First-principles data

Calculations on a neutral Ag vacancy in LaAgF4 (R-3m) (24-atom cell) with GGA-PBEsol yield a mean outward shift of the defect site's first shell of neighbours of 0.280 Å and a largest shift of a host atom of 0.433 Å.

Calculations on the neutral point defect Pt$_{\mathrm{i}}$ in Pt1 S2 (#164) (27-atom cell, S-rich growth conditions) with r2SCAN+rVV10 (remark: doubtful: it relaxed to a cell whose proportions differ from the given one's by over 8%) yield a formation energy of 3.6 eV.

Calculations on the neutral point defect Cu$_{\mathrm{i}}$ in Li16 N8 Nb2 O1 (#148) (27-atom simulation cell, with respect to the elemental phases) with AM05 (remark: doubtful: it includes the strain energy of another functional's geometry) yield a formation energy of 3.7 eV.

With GGA-PBEsol, we obtain for a (11-20) slab of ordered ZnS$_{0.4}$Se$_{0.4}$Te$_{0.2}$ (#160) (t$_{film}$ = 6.0 Å) a surface energy of 0.4 J/m².

With GGA-PBE, we obtain for a (101) slab of Mo1 N1 (#139) (t$_{film}$ = 5.5 Å) a surface energy of 1.9 J/m².

With PET-MAD-S 1.6 (machine-learned potential), we obtain for the point defect Mg$_{\mathrm{In}}$ in In1 N2 Y1 (#123) (1/8 substitution) a substitution energy of -1.2 eV.

With HSE06@PBE, we obtain for a free-standing 2D crystal of Mo1 S2 an electron affinity of 3.9 eV.

With PBE0@PBE, we obtain for a (110) slab of B2 RbBr (t$_{film}$ = 8.6 Å) an ionization energy of 6.5 eV.

Calculations on the (100) surface of TiSiO4 (Cmmm) (12.6 Å film) with DFT-LDA yield a theoretical band gap of 1.1 eV.

With r2SCAN meta-GGA, we obtain for Bi substituting for Ta (site 2 of 2) in Ta3WN4 (P-6m2) (1 in 12) a lattice constant a of 2.947 Å, a lattice constant c of 11.70 Å, a mean distance from the doped site to its 6 nearest neighbours of 2.448 Å and a change in volume per atom of 3.004 %.

With RPBE+D3, we obtain for a (11-20) slab of Al2 N1 P1 (#156) (t$_{film}$ = 6.9 Å) an electron affinity of 3.6 eV.

With LDA+U, we obtain for a (001) slab of ordered Hf$_{0.5}$Ti$_{0.5}$O$_{2}$ (#4) (t$_{film}$ = 10.2 Å) an electron affinity of 1.5 eV.

Calculations on the point defect Sc$_{\mathrm{Lu}}$ in Lu1 O4 Ta1 (#13) (1/4 substitution) with GGA-PBEsol yield a theoretical widest gap near the Fermi level of 4.051 eV and a theoretical gap between filled and empty levels of 4.051 eV.

Experiment gives Sn3N4 (γ, spinel, Fd-3m) a band gap of 1.55 eV. Calculations on β-Sn$_{3}$N$_{4}$ (#176) with HSE06 hybrid DFT yield a theoretical smallest direct gap of 1.366 eV.

As measured, the (110) surface of GaSb (F-43m) has an ionisation energy of 4.76 eV (single crystal, (110) face, photoelectric threshold). Calculations on the (110) surface of zinc-blende GaSb (F-43m) (8.6 Å film) with DFT-LDA yield an ionization energy of 4.7 eV.

Calculations on a (11-20) slab of Cl6 Na3 Y1 (#148) (t$_{film}$ = 7.0 Å) with PET-MAD-S 1.6 (machine-learned potential) yield a surface energy of 0.3 J/m².

In experiments on ZnS (phase not stated), the ionisation energy is 7.6 eV. Calculations on a (11-20) slab of 9R-ZnS (#160) (t$_{film}$ = 5.8 Å) with GGA-PBE yield an ionization energy of 6.2 eV.

In experiments on LiGaO2 (Pna21), a = 5.406, c = 5.013 Å (on the paper's own axes) and the density is 4.187 g/cm³ (orthorhombic, point group mm2, single crystal). Calculations on β-LiGaO$_{2}$ with GGA-PBEsol yield a lattice constant a of 5.401 Å, a lattice constant b of 6.370 Å, a lattice constant c of 5.016 Å, a density of 4.182 g/cm³, a mean distance to the nearest neighbour of 1.879 Å and a mean distance from O to its 4 nearest neighbours of 1.916 Å.

Calculations on a (11-20) slab of Ba1 S3 Zr1 (#156) (t$_{film}$ = 8.9 Å) with GGA-PBEsol yield an ionization energy of 4.4 eV.

With SevenNet-0 (machine-learned potential), we obtain for Al1 La2 O6 Y1 (#4) a formation energy of -3.4 eV per atom.

Calculations on a free-standing 2D crystal of ordered SnS$_{0.5}$Se$_{0.5}$ (#38) (4 monolayers) with HSE06@PBE yield a theoretical band gap of 0.9 eV.

Calculations on a neutral K vacancy (8-fold site) in K2PO3F (Pnma) (28-atom cell, from the pure elements) with r2SCAN+D3(BJ) (remark: doubtful: it includes the strain energy of another functional's geometry) yield a formation energy of 5.4 eV.

In the lab, Ag5SbS4 (Cmc21) shows a = 7.84, b = 12.47, c = 8.54 Å (diffraction, on the paper's own axes) and a density of 6.26 g/cm³ (stephanite, from specific gravity). Calculations on stephanite (Ag$_{5}$SbS$_{4}$) with r2SCAN meta-GGA yield a lattice constant a of 7.790 Å, a lattice constant b of 12.39 Å, a lattice constant c of 8.807 Å, a density of 6.168 g/cm³, a mean distance to the nearest neighbour of 2.487 Å and a mean distance from Sb to its 3 nearest neighbours of 2.460 Å.

Calculations on a (10-11) slab of Sb2 Sr1 Zn2 (#164) (t$_{film}$ = 13.8 Å) with r2SCAN+D4 yield an electron affinity of 3.8 eV.

With SevenNet-0 (machine-learned potential), we obtain for Ge2 O4 Sn1 Zn1 (#25) (remark: doubtful: it includes the strain energy of another functional's geometry) a formation energy of -1.2 eV per atom.

With HSE06 hybrid DFT, we obtain for the point defect Cd$_{\mathrm{In}}$ (site 2 of 2) in ordered In$_{2}$S$_{2.5}$Se$_{0.5}$ (#5) (1/16 substitution) a theoretical widest gap near the Fermi level of 0.834 eV, a theoretical gap between filled and empty levels of 0.362 eV, a net spin moment of the cell of 1 μB and a largest spin moment on one atom of 0.199 μB.

With GGA-PBE, we obtain for the (100) surface of TiNbO4 (I-4m2) (5.9 Å film) a surface energy of 0.6 J/m².

Calculations on a (11-20) slab of Co2 Ni1 Si6 (#164) (t$_{film}$ = 7.5 Å) with SevenNet-l3i5 (machine-learned potential) yield a surface energy of 1.5 J/m².

With r2SCAN meta-GGA, we obtain for Co2 In1 Na3 O6 (#12) (remark: doubtful: it includes the strain energy of another functional's geometry) an energy of mixing from NaCoO2 and NaInO2 in the R-3m structure of 64.79 meV/atom.

Calculations on Ga4 N3 P1 (#215) with PBEsol+D3(BJ) (remark: doubtful: it includes the strain energy of another functional's geometry) yield an energy of mixing from GaN and GaP in the F-43m structure of 205.2 meV/atom.

With SCAN, we obtain for B2 NiAl a density of states within about 0.4 eV of the Fermi level of 0.428 states/eV per atom.

With DFT-LDA, we obtain for a (110) slab of C2 Hf1 Nb1 (#123) (t$_{film}$ = 6.9 Å) a work function of 3.7 eV.